Calculations on intermetallic VNi7 [P-6m2] with PBEsol yield a formation energy of -0.1 eV per atom. With LDA, we obtain for Ag4AlGaB2S8 [C2] a computed band gap of 1.6 eV. With r2SCAN, we obtain for AsTe [Fm-3m] (+0.5% uniaxial strain along [001]) a volume of 26 Å³ per atom. Calculations on intermetallic Rh2NiCuAl4 [Amm2] (at 20 GPa) with r2SCAN yield a lattice constant a of 4.082 Å, a lattice constant b of 5.576 Å, a lattice constant c of 8.249 Å, a density of 7.710 g/cm³, a mean distance to the nearest neighbour of 2.457 Å and a shortest distance from Cu to its first shell of neighbours of 2.457 Å. Calculations on the indium gallium titanium antimonide InGaTi5Sb7 [R3m] with PBEsol yield a volume of 25 Å³ per atom. With r2SCAN, we obtain for Cd2CoC10N4O8H14Cl4 [P-1] a formation energy of -0.7 eV per atom. Calculations on AsOF [P21/c] with r2SCAN+D3(BJ) yield a bulk modulus of 18 GPa. Calculations on intermetallic NbWMn2 [Fm-3m] with mBEEF yield a computed band gap of 0.0 eV. With r2SCAN, we obtain for intermetallic TiAlMo12 [P2/m] (at 12 GPa) a density of states within about 0.4 eV of the Fermi level of 0.573 states/eV per atom. Calculations on RbLi2SbCl6 [R-3] with SevenNet-l3i5 (machine-learned potential) (remark: without LO-TO splitting) yield a highest zone-center phonon of 290 cm⁻¹. Calculations on W2VSe4Te2 [P3m1] (-3% biaxial strain in the (0001) plane, other dimensions held) with PBEsol+DMFT yield a largest lasting moment of a d shell in the paramagnet of 0.909 μB, a largest instantaneous moment of a d shell of 2.098 μB and a mass enhancement of the quasiparticles of 1.673. Calculations on Cs4InCuAs2 [C2/m] with WC (remark: doubtful: it includes the strain energy of another functional's geometry) yield a formation energy of -0.3 eV per atom. With LDA, we obtain for CaGa2 [P6/mmm] a density of states within about 0.2 eV of the Fermi level of 0.424 states/eV per atom and a mean Fermi velocity of 7.181 10⁵ m/s. With PBEsol+DMFT, we obtain for intermetallic Mn7Ni [Pmmm] (+4.5% biaxial strain in the (001) plane) a largest lasting moment of a d shell in the paramagnet of 1.251 μB, a largest instantaneous moment of a d shell of 2.403 μB and a mass enhancement of the quasiparticles of 2.454. Calculations on the tantalum platinum silicide TaPtSi [Pnma] (+0.75% biaxial strain in the (001) plane) with r2SCAN yield a density of states within about 0.4 eV of the Fermi level of 0.477 states/eV per atom, an energy relative to the unstrained cell of 1.839 meV/atom and a mean in-plane stress, positive in tension of 2.613 GPa. Calculations on intermetallic RuCuAl3 [I4mm] (+6.75% shear strain between [110] and [001]) with WC (remark: doubtful) yield a shear stress of 7.114 GPa. Calculations on Cd5Li4 [I4/mmm] with PET-OMat-S (machine-learned potential) yield a bulk modulus of 32 GPa. Experiment gives unstrained MoNi3 (Pmmn) a volume of 11.90 Å³/atom (diffraction). With r2SCAN, we obtain for MoNi3 [Pmmn] (-2.4% biaxial strain in the (010) plane) a volume of 11 Å³ per atom. With r2SCAN+D3(BJ), we obtain for alpha-tetrathiafulvalene (C6H4S4) [P21/c] (at 4 GPa) a lowest optical phonon at the zone centre (negative if imaginary) of 59.03 cm⁻¹. With PBEsol, we obtain for the sodium scandium ruthenium oxide Na2ScRuO6 [Fm-3m] a bulk modulus of 148 GPa. With HSE06+D3(BJ), we obtain for C8H7ClO2Ru [P-1] a computed smallest direct gap of 4.014 eV. With HSE03, we obtain for TlFeSe2 [C2/m] (remark: not the ground state; doubtful: this method may have relaxed the cell to another structure than the given one) a density of states within about 0.2 eV of the Fermi level of 0.290 states/eV per atom. Calculations on t-ZrO2 (+1.5% shear strain between [100] and [001]) with PBEsol (remark: doubtful) yield a hole mass (harmonic mean over directions) of 1.536 m_e. Calculations on Ta2MoIr8Ni [P3m1] with SOGGA yield a density of states within about 0.4 eV of the Fermi level of 0.821 states/eV per atom. Calculations on the molybdenum manganese arsenide MoMnAs [P-43m] with r2SCAN yield a volume of 15 Å³ per atom. With r2SCAN, we obtain for ScHfZrTi5 [Amm2] a density of states within about 0.2 eV of the Fermi level of 0.789 states/eV per atom. Calculations on RbLiTeBr4Cl2 [C2] with PBEsol yield a density of 3.353 g/cm³, a mean distance to the nearest neighbour of 2.685 Å, a lattice constant a of 6.780 Å, a lattice constant b of 11.93 Å, a lattice constant c of 7.484 Å and a β of the conventional cell of 91.97 °. With r2SCAN, we obtain for Ga5AlN4As2 [Cm] a formation energy of -0.5 eV per atom. With HSE06, we obtain for intermetallic WCu2Al [P4/mmm] (remark: without LO-TO splitting) a highest zone-center phonon of 303 cm⁻¹. Calculations on the gold indium antimonide Au2In2Sb [P-3m1] (-1% biaxial strain in the (0001) plane) with r2SCAN (remark: doubtful) yield a density of states within about 0.2 eV of the Fermi level of 0.353 states/eV per atom. With optB88-vdW, we obtain for intermetallic La4CuAg2In [R-3m] a density of states within about 0.2 eV of the Fermi level of 1.046 states/eV per atom. With PBEsol, we obtain for Hg8S3Se4Te [P4/mmm] (remark: doubtful) a density of states within about 0.4 eV of the Fermi level of 0.399 states/eV per atom.